Calculated properties

Within DFT (PBE), cubic InRhK (No. 216) is found to have a formation energy of 0.36 eV per atom.
hexagonal NiCrAs (No. 189) (-3.6% biaxial strain in the (0001) plane, other dimensions held) was studied in DFT (PBEsol), where its density of states N(E) averaged over approximately EF ± 0.2 eV equals 0.796 states/eV per atom, its electron spin polarization in an energy window around EF equals 19.94 %, its max. atomic spin moment ms equals 2.351 μB, its strain energy equals 38.00 meV atom⁻¹ and its direction-averaged in-plane stress σip (positive for tension) equals -14.03 GPa. When unstrained NiCrAs (P-62m) is measured, the ordered moment is 1.25 μB (powder, for Cr, neutron diffraction).
Within PET-OMat-S (machine-learned potential), orthorhombic Sn2TaSc (No. 31) is found to have a formation energy of -0.07 eV per atom.
RuCuAl (I4mm) was studied in PET-OMat-S (machine-learned potential) (remark: without LO-TO splitting), where its highest optical phonon frequency at Γ equals 295 1/cm.
monoclinic Al5Cu4Ag (No. 12) was studied in LAK, where its density of states N(E) averaged over approximately EF ± 0.2 eV equals 0.196 states/eV per atom.
Within HSE06 hybrid DFT, a 2D sheet of MoW2Ti2S10 is found to have an ionization energy of 6.50 eV.
In2GaSb3 (Imm2) (+3.6% uniaxial strain along [100]) was studied in r2SCAN meta-GGA (remark: doubtful), where its strain energy equals 7.973 meV atom⁻¹.
hexagonal InAgNi (No. 194) (on the lattice of NiCuIn) was studied in WC, where its net spin moment equals 0.00 μB per atom.